[r2SCAN] ordered In₀.₆Al₀.₄As₀.₆Sb₀.₄ (R3m): unit-cell edge length a = 4.330 Å, c lattice constant = 53.20 Å, ρ_calc = 4.997 g/cm3, average nearest-neighbour interatomic distance = 2.606 Å
[HSE06] KCuO (I4/mmm), (001)-plane biaxial strain: -3%: unit-cell edge length a = 9.079 Å, c lattice constant = 5.601 Å, ρ_calc = 3.414 g/cm3, average nearest-neighbour interatomic distance = 2.086 Å, min. Cu–1NN distance = 1.814 Å, maximum first-shell bond length around copper = 1.814 Å [experiment: unstrained KCuO (I4/mmm): a = 9.35, c = 5.44 Å (diffraction); unstrained KCuO (KAgO type, I-4m2): density = 3.32 g/cm³ (X-ray density)]